Simulation summary

Calculations on La2RhSn4 (Amm2) with PBEsol yield a cell volume per atom of 26.0 Å3/atom. Calculations on L12 NbRh₃ with r2SCAN+SOC yield a cell volume per atom of 14.5 Å3/atom. When it is measured, the volume is 14.34 Å³/atom (diffraction). With PBEsol, we obtain for Ag3AuCu2Ga4 (Amm2) (remark: doubtful: it relaxed to a cell whose proportions differ from the given one's by over 8%) a cell volume per atom of 15.5 Å3/atom. With MACE-MPA-0 (machine-learned potential), we obtain for GdCuS₂ (P2₁/c) a cell volume per atom of 19.2 Å3/atom. Experimentally, it has a volume of 18.79 Å³/atom (diffraction). Calculations on In₅CP₂N₂ (C2/m) with PBEsol yield a cell volume per atom of 15.9 Å3/atom. Calculations on V3MoMn4 (Pmmm) with PBEsol yield a cell volume per atom of 11.9 Å3/atom. With r2SCAN, we obtain for Pd₃CuAu₄ (Cmmm) a cell volume per atom of 15.8 Å3/atom. With HSE06, we obtain for Cd3Al2GaBi3Te3 (Cm) a cell volume per atom of 33.6 Å3/atom. Calculations on Ti3Ru2Cu (P4/mmm) with PBEsol yield a cell volume per atom of 14.1 Å3/atom. With r2SCAN, we obtain for BaPdO₃ (P6₃mc) a cell volume per atom of 15.1 Å3/atom. Calculations on IrIn₂ (Fm3̄m) with PET-MAD-S 1.6 (machine-learned potential) yield a cell volume per atom of 21.6 Å3/atom. With r2SCAN+D3(BJ), we obtain for La₄In₂O (I4/mmm) a cell volume per atom of 29.8 Å3/atom. With PBEsol, we obtain for ZnWSe4 (Pnc2) a cell volume per atom of 20.9 Å3/atom. Calculations on CdZn₂Se₂Te (P3m1) with PBEsol yield a cell volume per atom of 26.0 Å3/atom. With PBEsol, we obtain for Ag2In2Sn (P4/mbm) a cell volume per atom of 21.8 Å3/atom. With PBEsol, we obtain for Pb₃SSe₂ (P2₁/m) a cell volume per atom of 27.5 Å3/atom. With MACE-MPA-0 (machine-learned potential), we obtain for Zr₂Mn₃Ge₄ (Fmmm) a cell volume per atom of 15.9 Å3/atom. Calculations on Pt₆Cu₃NiAl₆ (I4mm) with PBEsol yield a cell volume per atom of 14.0 Å3/atom. With r2SCAN, we obtain for Tl₂HfCl₄Br₂ (C2/m) a cell volume per atom of 29.8 Å3/atom. With MACE-MPA-0 (machine-learned potential), we obtain for BeZnSeTe (P3m1) a cell volume per atom of 23.3 Å3/atom. Calculations on L12 Pt₃Pb with PBEsol yield a cell volume per atom of 16.8 Å3/atom. Experimentally, it has a volume of 16.71 Å³/atom (diffraction). With HSE06, we obtain for Ba₂Pt₂Al₃ (C2/m) a cell volume per atom of 24.0 Å3/atom. With r2SCAN, we obtain for Ca2CdSb2 (Pnma) a cell volume per atom of 30.0 Å3/atom. Measurements on it find a volume of 29.25 Å³/atom (120 K, diffraction). Calculations on CoRh₄ (I4/m) with PET-OMat-S (machine-learned potential) yield a cell volume per atom of 13.5 Å3/atom.